According to optB88-vdW, SiSSe (P3m1) (on the lattice of GeSSe) has a bulk modulus B of 27 GPa.
According to GGA-PBEsol, Sc₄GaN₅ (Immm) (with the lattice vectors of Sc₄InN₅) has a bulk modulus B of 168 GPa.
According to GGA-PBE, In₃GaAs₄ (P4̄3m) has a bulk modulus B of 51 GPa.
At the SevenNet-0 (machine-learned potential) level, Nb3TaCo12 (R-3m) shows a bulk modulus B of 224 GPa.
According to MACE-MPA-0 (machine-learned potential), PbSrRu₂O₆ (Fm3̄m) has a bulk modulus B of 165 GPa.
According to SevenNet-l3i5 (machine-learned potential), Mg₂ZrHfO₆ (P4/mmm) has a bulk modulus B of 161 GPa.
According to PET-OMat-S (machine-learned potential), InSc3N4 (P4/mmm) has a bulk modulus B of 182 GPa.
According to GGA-PBEsol, LiPb (P4/mmm) has a bulk modulus B of 36 GPa.
According to SevenNet-l3i5 (machine-learned potential), W₃TaGe₂Si₆ (C2/m) has a bulk modulus B of 213 GPa.
According to PET-OMAD-S (machine-learned potential), Nb2AsP (Cm) has a bulk modulus B of 167 GPa.
At the rVV10 level, WMo₃S₈ (P6̄m2) shows a bulk modulus B of 58 GPa.
According to PET-MAD-S 1.6 (machine-learned potential), Ga₂TeS (R3̄m) has a bulk modulus B of 58 GPa.
At the LDA level, CdF2 (Fm-3m) (on the lattice of HgF2) shows a bulk modulus B of 89 GPa. Experimentally, unstrained CdF2 (fluorite, Fm-3m) has a bulk modulus of 105.4 GPa (295 K, adiabatic, ultrasonic pulse).
According to GGA-PBEsol, rock salt YN (Fm3̄m) has a bulk modulus B of 171 GPa.
According to MACE-MPA-0 (machine-learned potential), ZrTiNbN₃ (P3m1) has a bulk modulus B of 269 GPa.
At the GGA-PBE level, HfGeO₄ (Cmmm) shows a bulk modulus B of 207 GPa. Experimentally, HfGeO4 (I41/a) has a bulk modulus of 242 GPa (high-pressure angle-dispersive powder X-ray diffraction).